Calculated properties

- ZrInAl₂ (P4/mmm), (212) slab: r²SCAN E_surf 1.03 J/m^2
- Li2Hf3N4 (R-3m): r²SCAN magnetization M 0.00 μ_B/atom
- ZnGeP₂ (P-4m2): r²SCAN high-frequency dielectric constant ε∞ (r2SCAN) 11.07; vs measured: ZnGeP2 (chalcopyrite, I-42d): electronic permittivity = 10.07
- IrPd₂Al₂Bi (P4/nmm): r²SCAN elastic shear modulus 51 GPa, E 132 GPa
- Hf₅S₈ (R-3m): r²SCAN incompressibility 83 GPa
- ordered Ti₃In₀.₅Ga₀.₅ (Cmmm): r²SCAN largest atomic magnetic moment 0.94 μB, magnetic polarization J 0.00 T, magnitude of the spin polarisation of the Fermi-level density of states 0.00 %
- Ta₂Nb₄SbS₇ (Pm): r²SCAN E_form -1.06 eV per atom
- Ir₂PbSn₃Ge₂ (P2₁): r²SCAN incompressibility 90 GPa
- Li₂CaLuMgAlN₄ (P2₁/c): PBE0 calculated Eg (direct) 3.58 eV, calculated band gap with SOC 3.55 eV, D_calc 4.96 g/cm^3, formation energy with respect to competing phases 35 meV/atom
- Al₇GeV₇BO₂₈ (P1): HSE (remark: the magnetic order is undecided) largest atomic magnetic moment 1.48 μB, magnetic polarization J 0.07 T, FM stabilisation energy against the most favourable competing order -5 meV per magnetic atom
- InGe₁₅Te₃₁I (P1), no spin: r2SCAN+rVV10 volume 34.2 Å3/atom
- LuIn₃O₆ (R32): r²SCAN E_form -2.32 eV per atom
- Th₂Ta₂C₃ (C2/m): GGA-PBEsol D_calc 13.27 g/cm^3, formation energy with respect to competing phases 63 meV/atom, DOS(EF) 0.46 per eV per atom
- ordered Mg₀.₂₅Zn₀.₇₅Te (I-42m): HSE calculated Eg (direct) 2.46 eV, calculated band gap with SOC 2.16 eV; vs measured: Mg0.25Zn0.75Te (alloy, F-43m): band gap = 2.4 eV (UV-vis-NIR transmittance)
- Ca₂BiBr (I4₁/amd): r²SCAN elastic shear modulus 16 GPa, E 40 GPa
- CsY₁₆Ni₁₄Bi₁₄Te₄ (Pm): r2SCAN+rVV10 volume 25.2 Å3/atom
- CdGaSbTe (R3m): r2SCAN+rVV10 E_form -0.32 eV per atom
- RaCu₂ThS₄ (Cm), (010) slab: r²SCAN E_surf 0.75 J/m^2
- GaAl3O6 (Pna21): HSE E_form -2.83 eV per atom
- TaNiAs (Pnma): r²SCAN E_form -0.45 eV per atom
- BiRuS (P2₁/c), elements: metals: r2SCAN+rVV10 minimum swap energy ΔE_swap over pairs of unlike atoms 4.78 eV
- rock-salt MgSe (Fm-3m): a search for surface states (r2SCAN+rVV10) calculated band gap of the surface at the semilocal level 2.44 eV
- SrZn₁₅SeS₁₅ (Pmn2₁): r2SCANh volume 20.5 Å3/atom
- Ti₅Ga₂ (Imma), (011) slab: GGA-PBEsol E_surf 2.09 J/m^2
- BaCu₂O₂ (I4₁/amd): r²SCAN E_form -1.50 eV per atom
- AgInSi2O6 (C2/c): HSE calculated band gap 3.74 eV
- TaNb₂O₆ (P2₁/c), (30-1) slab: r²SCAN E_surf 0.97 J/m^2
- Ca₇Al₄Ge₆ (Cmmm): GGA-PBEsol E_form -0.55 eV per atom
- CsRbY₂Ti₃O₁₀ (P-1): r²SCAN elastic shear modulus 42 GPa, E 101 GPa
- ScHfN (P3m1): r²SCAN E_form -1.36 eV per atom
- Sc2InN (P63/mmc): r²SCAN calculated band gap 0.00 eV
- ZnBeSe2 (I-42d): the study of doping limits (r2SCAN+rVV10, against HSE06's band edges) EF − EV at the p-type doping limit -0.55 eV, upper limit of the Fermi level under n-type doping, measured down from the CBM 0.87 eV